DFT results

PET-MAD-S 1.6 (machine-learned potential) predicts that Cd4SSe2Te (space group #6) (biaxial ε_∥ = +1.5%, (010) plane) has a volume of 29.8 Å³ per atom.
PBE+U gives ScNi6O8 (space group P-1) a volume of 13.4 Å³ per atom.
DFT-PBE predicts that alpha-cristobalite GeO2 (space group P41212) has a volume of 15.7 Å³ per atom. In the lab, GeO2 (P42/mnm) shows a volume of 9.26 Å³/atom (diffraction).
Tersoff (force field) predicts that SiGe (space group #8) has a volume of 21.3 Å³ per atom.
DFT-PBEsol gives GeSiCSn (space group #8) (biaxial ε_∥ = -0.75%, (001) plane) a volume of 17.8 Å³ per atom.
DFT-PBEsol predicts that KNaFeF4 (space group #107) (at 12 gigapascals) has a volume of 12.4 Å³ per atom.
DFT (r2SCAN) gives SrPtAs (space group #194) a volume of 23.7 Å³ per atom.
DFT-PBE predicts that CuO (space group P42/mmc) (+0.8% biaxial strain in the (001) plane) has a volume of 11.4 Å³ per atom. In the lab, unstrained CuO (C2/c) shows a volume of 10.13 Å³/atom (diffraction).
DFT (r2SCAN) gives HfTa3C4 (space group #12) a volume of 11.4 Å³ per atom.
DFT-PBE gives ZrTa3Si2 (space group Pmc21) (+3% biaxial strain in the (001) plane) a volume of 17.6 Å³ per atom.
PET-OMat-S (machine-learned potential) gives Mg2CdZn3O6 (space group #156) a volume of 10.6 Å³ per atom.
PET-MAD-S 1.6 (machine-learned potential) gives LuScTa2O8 (space group #8) ([100] axis strained uniaxially by -2%) a volume of 14.0 Å³ per atom.
MACE-MPA-0 (machine-learned potential) gives Cs2Na2Sb2O5 (space group #8) (biaxial ε_∥ = +1%, (010) plane) a volume of 26.1 Å³ per atom.
DFT-PBE predicts that BaPbZr2O6 (space group #25) (biaxial ε_∥ = +3%, (001) plane) has a volume of 15.7 Å³ per atom.
GFN1-xTB (tight binding) gives Al4P2AsSb (space group #25) ([100] axis strained uniaxially by +0.5%) a volume of 22.2 Å³ per atom.
DFT-PBEsol predicts that HfZrTi2Ge2Si6 (space group C2) has a volume of 15.3 Å³ per atom.
PET-MAD-S 1.6+D3(BJ) (machine-learned potential) predicts that MoAsBr (space group #160) has a volume of 20.5 Å³ per atom.
MACE-MPA-0 (machine-learned potential) predicts that Sc5Al2N7 (space group C2/m) has a volume of 10.7 Å³ per atom.
MACE-MPA-0 (machine-learned potential) gives ScGaO3 (space group R32) a volume of 11.0 Å³ per atom.
PET-MAD-S 1.6 (machine-learned potential) predicts that NaLiBi2F12 (space group #166) has a volume of 17.7 Å³ per atom.
DFT-PBEsol predicts that α-elemental iron has a volume of 10.8 Å³ per atom. When Fe (Im-3m) is measured, the volume is 11.78 Å³/atom (298 K, diffraction).
EAM (force field) gives Co4PtNi2Al (space group R-3m) a volume of 11.8 Å³ per atom.
PET-MAD-S 1.6 (machine-learned potential) predicts that Cu2CdSiSe4 (space group #82) ([001] axis strained uniaxially by +1.5%) has a volume of 22.6 Å³ per atom.
DFT (r2SCAN) predicts that InAlN2 (space group #156) has a volume of 12.9 Å³ per atom.
PET-OMat-S (machine-learned potential) gives Sc2ZnSnO6 (space group P-6m2) (at 2 GPa) a volume of 12.3 Å³ per atom.
PBEsol+D3 gives CdZnTe2 (space group #156) a volume of 29.9 Å³ per atom.
DFT-PBEsol gives CoPt2Ni (space group #156) a volume of 13.1 Å³ per atom.
DFT (LDA) gives W3HfSi5 (space group #8) a volume of 14.5 Å³ per atom.
DFT (r2SCAN) gives ZrTiSi2 (space group #65) a volume of 16.3 Å³ per atom.
AM05 gives Ga3N2As (space group #119) (biaxial ε_∥ = -1.5%, (100) plane) a volume of 14.3 Å³ per atom.
PBE+U predicts that MgNiZn8O10 (space group #8) has a volume of 12.3 Å³ per atom.
DFT (LDA) gives SnHfO4 (space group #65) a volume of 12.2 Å³ per atom.